Simulation summary

* W2TiCuAl8 (P312): DFT-LDA volume 14.7 Å³ per atom
* cubic ZrRuTe (F-43m): WC enthalpy of formation -0.68 eV per atom
* trigonal Sr₃Al₂MoO₉ (P-3m1): r2SCAN+D3(BJ)-ATM enthalpy of formation -3.11 eV per atom
* orthorhombic ZrSi₂C₃ (Imm2), -2.4% biaxial strain in the (100) plane: r2SCAN-L strain energy Es 21.07 meV/atom, average in-plane stress (tensile positive) -11.64 GPa
* monoclinic Mn₂FeCoAs₈ (C2/m): rVV10 total magnetic moment per atom 0.16 Bohr magnetons per atom
* rhombohedral TcAgF₆ (R-3): DFT-LDA D(E) averaged from about 0.2 eV below to about 0.2 eV above EF 1.723 states/eV per atom
* trigonal Zr₂Se (P-3m1), on the lattice of Zr2S: mBEEF computed E_gap 0.00 eV
* monoclinic Mg₂HgSeTe₂ (Cm), on the lattice of Cd2HgSeTe2: HSE06 hybrid DFT lowest optical phonon frequency at Γ (imaginary shown as negative) 38.24 cm-1
* tetragonal W₂RhCu (I4/mmm): DFT (PBEsol) (remark: without LO-TO splitting) maximum zone-center phonon frequency (no LO-TO splitting) 222 cm-1
* orthorhombic SrMg₂O₃ (Immm): r2SCAN+D4 lowest optical phonon frequency at Γ (imaginary shown as negative) 115.2 cm-1, direction-averaged optical dielectric constant 3.273, long-wavelength refractive index n∞ averaged over polarisation directions 1.809
* RbMgTlF4 (I4mm): r2SCAN+D3(BJ) (remark: without LO-TO splitting) maximum zone-center phonon frequency (no LO-TO splitting) 451 cm-1
* monoclinic CaGa₂SiPN₃ (Cm): r2SCAN meta-GGA enthalpy of formation -0.72 eV per atom
* rhombohedral NaLaLi₂Cl₆ (R3): PET-OMAD-S (machine-learned potential) G_Hill 17.86 GPa, VRH-averaged elastic modulus E 43.69 GPa, elastic constant C11 47.82 GPa, elastic constant C12 21.61 GPa, elastic constant C13 7.05 GPa, elastic constant C33 69.67 GPa
* Mg2SiO4 (P-3m1), +1% biaxial strain in the (0001) plane: rigid-ion Morse (force field) strain energy Es 1.342 meV/atom, average in-plane stress (tensile positive) 1.950 GPa
* SrZnPdGe2 (I-4m2): PET-MAD-S 1.6 (machine-learned potential) lowest optical phonon frequency at Γ (imaginary shown as negative) 41.50 cm-1
* CdRhPdZn (F-43m): PET-OMAD-S (machine-learned potential) volume 14.9 Å³ per atom
* CrSi2 (P4/mmm): DFT (PBEsol) (remark: not the ground state) D(E) averaged from about 0.2 eV below to about 0.2 eV above EF 0.650 states/eV per atom, Fermi-surface average of vF 3.003 10⁵ m/s, spin polarization ratio near the Fermi energy -20.55 %, G_Hill 84.33 GPa, VRH-averaged elastic modulus E 215.1 GPa, elastic constant C11 222.9 GPa; vs experimental value: CrSi2 (P6222): shear modulus = 153.3 GPa (single crystal), Young's modulus = 347 GPa
* HfNiTi2Si4 (Pm): HSE06 hybrid DFT computed E_gap 0.00 eV
* rhombohedral BaPdNiGa (R3m): r2SCAN meta-GGA volume 22.4 Å³ per atom
* tetragonal SrTiPt (P4/nmm), on the lattice of SrHfPt: HSE12s computed E_gap 0.00 eV
* orthorhombic barium zincate (BaZnO₂) (Cmcm), -1.5% biaxial strain in the (001) plane: DFT (PBEsol) strain energy Es 5.650 meV/atom, average in-plane stress (tensile positive) -3.689 GPa
* YAlO3 (Pmc21): GW (G₀W₀@HSE06) computed direct gap Eg,dir 6.916 eV
* SrCaZnS3 (C2/c): r2SCAN meta-GGA lowest optical phonon frequency at Γ (imaginary shown as negative) -159.1 cm-1, direction-averaged optical dielectric constant 5.257, long-wavelength refractive index n∞ averaged over polarisation directions 2.293
* Ru2IrNi2Al5 (P4mm): DFT-LDA computed E_gap 0.00 eV